{"compound": "TlTaS3", "space_group": "P63mc", "method": "r²SCAN", "cell volume per atom [Å3/atom]": 25, "expt.": "TlTaS3 (Pnma): volume 22.97 Å³/atom (diffraction)"}
{"compound": "Sr3Co2O8", "space_group": "R-3m", "method": "r²SCAN", "calculated density [g/cm^3]": 4.82, "energy above the convex hull of competing phases [meV atom⁻¹]": 101, "cohesive energy [eV atom⁻¹]": 4.84}
{"compound": "B1 Co1 La1", "space_group": "No. 129", "method": "r2SCAN+rVV10", "calculated density [g/cm^3]": 6.51, "energy above the convex hull of competing phases [meV atom⁻¹]": -2, "cohesive energy [eV atom⁻¹]": 5.54, "total DOS at the Fermi energy [per eV per atom]": 0.51}
{"compound": "Ga1 Ni3", "space_group": "No. 225", "system": "spin polarization neglected", "method": "r²SCAN", "calculated density [g/cm^3]": 9.22, "cohesive energy [eV atom⁻¹]": 4.42, "total DOS at the Fermi energy [per eV per atom]": 0.702}